Simulation summary

| compound | symmetry | case | method | remark | result | lab value |
|---|---|---|---|---|---|---|
| iron silicide (Fe$_2$Si) | P$\bar{3}$m1, trigonal | Sb$_{\mathrm{Si}}$ center, sublattice concentration 1/12 | DFT-PBEsol | - | DOS within ~0.4 eV of E$_F$ 0.696 states/eV per atom; spin polarization near the Fermi level 20.44 %; M$_{tot}$ per cell 25.12 μ_B; highest spin moment of any atom 2.591 μ_B | - |
| Si$_3$CGe$_2$(11$\bar{2}$0) | P3m1, trigonal | 3.6 Å thick film | DFT (LDA) | - | electron affinity χ 4.55 eV | - |
| hafnium zirconium nitride (HfZr$_3$N$_2$) | Amm2, orthorhombic | (010)-oriented surface, 11.4 Å thick film | DFT-HSE06 | doubtful: it includes the strain energy of another functional's geometry | surface formation energy 2.24 J/m^2 | - |
| Co-Ag-Cu compound Co$_2$Ag$_3$Cu$_3$ | R$\bar{3}$m, rhombohedral | - | DFT-r2SCAN | - | enthalpy of formation 0.25 eV per atom | - |
| Al$_3$Ga$_2$As$_4$Sb(010) | Imm2, orthorhombic | 8.2 Å thick film | DFT-HSE06 | - | ionization energy 5.29 eV | - |
| Ni3GaTe2 | - | Sn substituting for Ga in a sheet, 25% Sn | MS0 | - | work function φ 4.32 eV | - |
| Ba-Ir-Ga compound BaIrGa$_2$ | P6$_3$/mmc, hexagonal | - | DFT-r2SCAN | - | DOS within ~0.4 eV of E$_F$ 0.643 states/eV per atom | - |
| strontium rhodium nitride (Sr$_3$RhN$_3$) | P6$_3$/m, hexagonal | (0001)-oriented surface, 10.5 Å thick film | DFT-r2SCAN | - | surface formation energy 0.76 J/m^2 | - |
| Rh2AgSi | P4/mmm | (110) surface, 6.1 Å film | DFT-PBEsol | - | DOS within ~0.2 eV of E$_F$ 0.741 states/eV per atom | - |
| magnesium scandium tin nitride (MgScSnN$_3$) | Cc, monoclinic | P$_{\mathrm{N}}$ center (next to 1 Mg, 2 Sc and 1 Sn), sublattice concentration 1/24 | DD-RSH-CAM | - | calculated widest band gap in the vicinity of the Fermi level 3.316 eV; calculated HOMO-LUMO energy gap ΔE$_{HL}$ 3.316 eV | - |
| indium gold antimonide (InAu$_5$Sb$_2$) | P2$_1$/m, monoclinic | Pb$_{\mathrm{In}}$ center, sublattice concentration 1/4 | SOGGA | doubtful: it includes the strain energy of another functional's geometry | substitutional energy 0.39 eV | - |
| Hf-Au-Al compound HfAuAl | P$\bar{6}$m2, hexagonal | neutral Al$_{\mathrm{Au}}$ center, simulation box of 36 atoms | DFT-r2SCAN | - | DOS within ~0.4 eV of E$_F$ 0.437 states/eV per atom | - |
| gallium aluminum nitride (Ga$_2$Al$_3$N$_5$) | C2/m, monoclinic | (001)-oriented surface, 9.2 Å thick film | DFT-r2SCAN | - | calculated lowest direct band-gap energy E$_{dir}$ 2.571 eV | Ga2Al3N5 (alloy, P63mc): band gap 5.0 eV (film, 10 K, band-edge photoluminescence peak) |
| Ni4Ga3Ge | R3 | neutral Ge vacancy, 32-atom cell, from the pure elements | DFT (LDA) | doubtful: it includes the strain energy of another functional's geometry | defect formation enthalpy ΔH$_f$ 2.16 eV | - |
| magnesium cadmium zinc oxide (MgCdZnO$_3$) | C2/m, monoclinic | Ag$_{\mathrm{Mg}}$ center, sublattice concentration 1/6 | DFT-HSE06 | doubtful | calculated widest band gap in the vicinity of the Fermi level 1.419 eV | - |
| magnesium platinum silicide (MgPt$_2$Si$_2$) | C2/m, monoclinic | (010)-oriented surface, 3.4 Å thick film | EV93 | - | work function φ 4.10 eV | - |
| Ba-Bi compound Ba$_5$Bi$_3$ | P6$_3$/mcm, hexagonal | La$_{\mathrm{Ba}}$ center (14-fold site), sublattice concentration 1/20 | AM05 | doubtful: it includes the strain energy of another functional's geometry | substitutional energy 0.64 eV | - |
| CaCu5-type Pt$_5$Sr | - | neutral Ar$_{\mathrm{i}}$ center, simulation box of 36 atoms | DFT-PBEsol | - | DOS within ~0.4 eV of E$_F$ 0.664 states/eV per atom | - |
| Hf-Ir compound Hf$_2$Ir | I4/mmm, tetragonal | (001)-oriented surface, 15.6 Å thick film | MVS | - | DOS within ~0.2 eV of E$_F$ 0.657 states/eV per atom | - |
| HfTiSnSe3S3 | Cm | - | rev-vdW-DF2 | - | E$_{mix}$ (ref. HfTiSnS$_6$ and HfTiSnSe$_6$, both Cm) 14.03 meV/atom | - |
| CuGaOs$_2$LaC | P4mm, tetragonal | - | HSEsol+SOC | - | calculated band gap 0.00 eV | - |
| MgPd2Sb | Fm-3m | - | DFT-PBEsol | - | DOS within ~0.2 eV of E$_F$ 0.323 states/eV per atom; ⟨v$_F$⟩ 7.891 10⁵ m/s | - |
| Hf$_3$S$_3$Se$_2$Te | R3, rhombohedral | - | HSEsol | - | calculated lowest direct band-gap energy E$_{dir}$ 1.973 eV | - |
| calcium silver zinc fluoride (CaAg$_2$ZnF$_8$) | C2/m, monoclinic | (010)-oriented surface, 6.9 Å thick film | r2SCAN+D3(BJ) | - | ionization energy 7.95 eV | - |